Simulation summary

orthorhombic PbCl2, (001) slab, 5.0 Å film | GW (G0W0@r2SCAN) | computed band gap 4.91 eV; vs observed: PbCl2 (Pnma): band gap = 4.86 eV (probably a direct gap, at an unstated temperature, from optical spectra, on microcrystals embedded in NaCl)
monoclinic Al5P2As3 (C2) | vdW-DF-cx | computed band gap 1.42 eV
Mg2PdSn2 (I41/amd) | HSE06 | computed band gap 0.00 eV
Sn2Ni4Sr, (101) thin film, about 8 Å thick, with Pd for the outermost Ni | HSE06 | computed band gap 0.00 eV
monoclinic TiK2Br4I2 (C2/m), (001) slab, 12.5 Å film | rev-vdW-DF2 | computed band gap 1.29 eV
VW2Si6 (I4/mmm), (110) surface, 4.5 Å film | PBEsol+DMFT | computed band gap 0.00 eV
trigonal NiCo3Ru2 (P3m1), (11-20) slab, 5.2 Å film | HSE06 | computed band gap 0.00 eV
hexagonal ZnCdMgS3 (P63mc), (10-10) slab, 3.4 Å film | HSE03 | computed band gap 2.18 eV
Mo2Se3Te (Pm), sheet, 1 layer | HSE06+D3(BJ) | computed band gap 0.28 eV; vs observed: Mo2Se3Te (alloy, P63/mmc): optical gap = 1.42 eV (1 layer, photoluminescence peak)
orthorhombic CsIO3 (Pmn21) | LDA | computed band gap 3.07 eV; vs observed: CsIO3 (R3m): band gap = 4.2 eV (powder)
tetragonal Al2Ag5 (I4/mmm), (110) slab, 10.8 Å film | HSEsol | computed band gap 0.00 eV
tetragonal TiScSi (P4/nmm) | r2SCAN+rVV10 | computed band gap 0.00 eV